First-principles data

When Cs1 I3 Li2 (space group P-4m2, #115) (at 4 gigapascals) is calculated with PBEsol+D3(BJ), the volume is 29.6 Å³ per atom.

We ran PET-OMat-S+D3(BJ) (machine-learned potential) on Y2H2SeS3 (space group Pm) (+1.5% uniaxial strain along [010]) and found that its lowest optical phonon at the zone centre (negative if imaginary) is 56.01 cm⁻¹.

When ZnNiH3 (space group Pm-3m) is calculated with r2SCAN+rVV10, the density of states within about 0.2 eV of the Fermi level is 0.221 states/eV per atom.

Experimentally, In0.8Ga0.2N (alloy, P63mc) has a band gap of 0.98 eV (film, 10 K, photoluminescence). We ran HISS on ordered In0.8Ga0.2N (space group C2/m, #12) (at the lattice parameters of Sc4GaN5) and found that its calculated smallest direct gap is 2.945 eV.

When Cl5 Co1 Cs2 F1 (space group I4mm, #107) is calculated with LDA+U, the largest spin moment on one atom is 2.533 μB.

When Al1 Cu1 Nb1 Ni1 (space group P-6m2, #187) is calculated with optB88-vdW, the calculated band gap is 0.00 eV.

We ran DFT-HSE06 on delafossite copper aluminum dioxide (space group R-3m, #166) and found that its calculated band gap is 3.49 eV.

When Ca1 Cl8 Sr1 Zn2 (space group I-4, #82) (sheared by +3.6% between the [001] and [110] axes) is calculated with DD-PBE0, the calculated band gap is 7.35 eV.

When Mo2 Rh1 Ti2 (space group I4/mmm, #139) is calculated with DFT-PBEsol (remark: without LO-TO splitting), the highest zone-center phonon is 310 cm⁻¹.

In the lab, unstrained GeO2 (P42/mnm) shows a volume of 9.21 Å³/atom (diffraction). When beta-cristobalite-type germanium(IV) oxide (space group I-42d, #122) (+3% (001) biaxial strain) is calculated with PBEsol+D3, the volume is 15.4 Å³ per atom.

We ran DFT-PBEsol on Ir4 N1 (space group Pm-3m, #221) (remark: without LO-TO splitting) and found that its highest zone-center phonon is 232 cm⁻¹.

When As2 Li2 Mg1 Zn1 (space group P-4m2, #115) is calculated with DFT (LDA), the hole mass (harmonic mean over directions) is 0.192 m_e.

We ran DFT-HSE06 on Al2 Ru3 Ti1 (space group P-3m1, #164) (remark: doubtful: it includes the strain energy of another functional's geometry) and found that its energy of mixing from RuAl and RuTi in the Pm-3m structure is -58.53 meV/atom.

We ran HISS on As5 B4 Ga1 (space group Cm, #8) and found that its volume is 15.0 Å³ per atom.

We ran r2SCAN+SOC on Ag1 Br3 I1 K3 (space group Cm, #8) and found that its calculated band gap is 3.17 eV.

We ran HSE06+D3(BJ) on V4Se4Br3Cl (space group Cm) and found that its formation energy is -1.26 eV per atom.

We ran SevenNet-l3i5 (machine-learned potential) on Re1 Ta5 (space group P4/mmm, #123) and found that its shear modulus (Hill average) is 24.73 GPa, its Young's modulus (Hill average) is 71.51 GPa, its elastic constant C11 is 273.6 GPa, its elastic constant C12 is 204.2 GPa, its elastic constant C13 is 185.9 GPa and its elastic constant C33 is 271.3 GPa.

When La1 Pd1 Rh1 Y1 (space group Amm2, #38) is calculated with DFT-r2SCAN, the density of states within about 0.2 eV of the Fermi level is 0.587 states/eV per atom, the mean Fermi velocity is 4.482 10⁵ m/s, the Drude plasma energy (mean over directions) is 3.998 eV and the resistivity times mean free path, ρλ (mean over directions) is 15.21 10⁻¹⁶ Ω m².

We ran BEEF-vdW on Ni1 Pt2 Y2 (space group Immm, #71) and found that its formation energy is -0.93 eV per atom.

When ScIn2Al (space group P4/mmm) (on the lattice of YIn2Al) is calculated with DFT-HSE06, the density of states within about 0.2 eV of the Fermi level is 0.510 states/eV per atom.

When Fe1 Pt2 Zr1 (space group C2/m, #12) is calculated with HISS, the density of states within about 0.4 eV of the Fermi level is 0.351 states/eV per atom, the spin polarisation near the Fermi level is 4.89 % and the largest spin moment on one atom is 3.314 μB.

We ran r2SCAN-L on Al1 B5 N6 (space group P3m1, #156) (at 10 gigapascals) and found that its calculated band gap is 3.61 eV.

When ordered RuGe0.5Sn0.5 (space group P4/mmm, #123) is calculated with DFT-PBEsol, the density of states within about 0.2 eV of the Fermi level is 0.220 states/eV per atom, the mean Fermi velocity is 5.968 10⁵ m/s, the Drude plasma energy (mean over directions) is 5.072 eV, the Drude plasma energy (in the basal plane) is 5.231 eV, the Drude plasma energy (along c) is 4.737 eV and the resistivity times mean free path, ρλ (mean over directions) is 16.05 10⁻¹⁶ Ω m².

When Ta2HfSi3C6 (space group P3m1) is calculated with DFT-PBEsol, the elastic constant C33 is 365.5 GPa, the elastic constant C44 is 10.51 GPa and the Poisson's ratio (Hill average) is 0.385.